Calculated properties

We ran TPSS on tetragonal Al<sub>6</sub>PtCo<sub>3</sub>Ru<sub>2</sub> (P4/mmm, no. 123) and found that its density of states within about 0.4 eV of the Fermi energy is 0.493 states/eV per atom, its spin polarization near E<sub>F</sub> is 7.08 % and its largest atomic spin magnetic moment is 0.382 μ_B.
We ran mBEEF on tetragonal Cu<sub>3</sub>Ba<sub>2</sub>YO<sub>6</sub> (remark: doubtful) and found that its density of states within about 0.4 eV of the Fermi energy is 0.325 states/eV per atom.
We ran optB88-vdW on C12H16Cl2AuN4O2 (P-1) (+0.8% biaxial strain in the (001) plane) (remark: doubtful: the average over energy may be far from the value at the Fermi level itself, and can even change the other way) and found that its density of states within about 0.4 eV of the Fermi energy is 0.074 states/eV per atom.
We ran DFT-PBEsol on orthorhombic SnInCuTe<sub>4</sub> (Imma, no. 74) and found that its density of states within about 0.4 eV of the Fermi energy is 0.476 states/eV per atom.
We ran DFT (LDA) on orthorhombic TaAs<sub>2</sub>BiO<sub>10</sub> (Fmm2, no. 42) (under 8 GPa) and found that its density of states within about 0.4 eV of the Fermi energy is 0.337 states/eV per atom.
We ran DFT-r2SCAN on orthorhombic AgCuPd<sub>6</sub>Ca<sub>8</sub> (Fmm2, no. 42) (biaxial ε<sub>∥</sub> = -1.5%, (100) plane) and found that its density of states within about 0.4 eV of the Fermi energy is 0.354 states/eV per atom, its strain energy per atom is 3.169 meV/atom and its direction-averaged in-plane stress σ<sub>ip</sub> (positive for tension) is -1.287 GPa.
We ran DFT-r2SCAN on tetragonal Fe<sub>2</sub>Pb<sub>3</sub>O<sub>4</sub>Cl<sub>2</sub> (I4/mmm, no. 139) and found that its density of states within about 0.4 eV of the Fermi energy is 0.267 states/eV per atom, its spin polarization near E<sub>F</sub> is -81.60 % and its largest atomic spin magnetic moment is 3.607 μ_B.
We ran DFT (LDA) on D019 Fe<sub>3</sub>Ge (P6<sub>3</sub>/mmc, no. 194) (90° spin spiral) and found that its density of states within about 0.4 eV of the Fermi energy is 1.202 states/eV per atom, its largest atomic spin magnetic moment is 1.758 μ_B and its relative energy ΔE (FM start = 0) is 46.69 meV per Fe atom. Measurements on Fe3Ge (hexagonal kagome, Mn3Sn type, P63/mmc) find an ordered moment of 2 μB (for Fe).
We ran DFT (LDA) on monoclinic Y<sub>3</sub>PS<sub>2</sub> (C2/m, no. 12) (C2/m atomic arrangement) and found that its density of states within about 0.4 eV of the Fermi energy is 0.371 states/eV per atom.
We ran BEEF-vdW on Co3PtPd3Al (C2/c) and found that its density of states within about 0.4 eV of the Fermi energy is 1.072 states/eV per atom, its spin polarization near E<sub>F</sub> is -67.50 % and its largest atomic spin magnetic moment is 1.724 μ_B.
When tetragonal Co<sub>3</sub>NiHf<sub>8</sub> (P4/mmm, no. 123) (biaxial ε<sub>∥</sub> = +2.25%, (001) plane) is calculated with optPBE-vdW, the density of states within about 0.4 eV of the Fermi energy is 1.018 states/eV per atom, the spin polarization near E<sub>F</sub> is -9.42 % and the largest atomic spin magnetic moment is 0.717 μ_B.
When monoclinic Mg<sub>2</sub>TeSe<sub>5</sub> (C2/c, no. 15) is calculated with DFT-PBEsol, the density of states within about 0.4 eV of the Fermi energy is 0.213 states/eV per atom.
When orthorhombic InAu<sub>2</sub>Fe (Pmmm, no. 47) is calculated with DFT-PBEsol, the density of states within about 0.4 eV of the Fermi energy is 0.714 states/eV per atom and the largest atomic spin magnetic moment is 2.665 μ_B.
When orthorhombic Sn<sub>2</sub>Mn<sub>3</sub> (Pnma, no. 62) (biaxial ε<sub>∥</sub> = -0.75%, (001) plane) is calculated with DFT-r2SCAN, the density of states within about 0.4 eV of the Fermi energy is 0.625 states/eV per atom, the spin polarization near E<sub>F</sub> is -30.18 % and the largest atomic spin magnetic moment is 3.291 μ_B. In the lab, unstrained Sn2Mn3 (Pnma) shows an ordered moment of 3 μB (powder, for Mn, neutron diffraction at low temperature).
We ran DFT-HSE06 on monoclinic Ga<sub>2</sub>Ru<sub>2</sub>Ca<sub>3</sub>Sr (Cm, no. 8) ([010], [100] shear strain component = +2.25%) and found that its density of states within about 0.4 eV of the Fermi energy is 0.552 states/eV per atom, its strain energy per atom is 0.723 meV/atom and its τ<sub>shear</sub> is 0.354 GPa.
When monoclinic V<sub>4</sub>SSe<sub>6</sub>Te (Cm, no. 8) (lattice fixed to that of Mo<sub>4</sub>SSe<sub>6</sub>Te) is calculated with r2SCAN+D3(BJ), the density of states within about 0.4 eV of the Fermi energy is 0.259 states/eV per atom, the spin polarization near E<sub>F</sub> is -24.78 % and the largest atomic spin magnetic moment is 1.118 μ_B.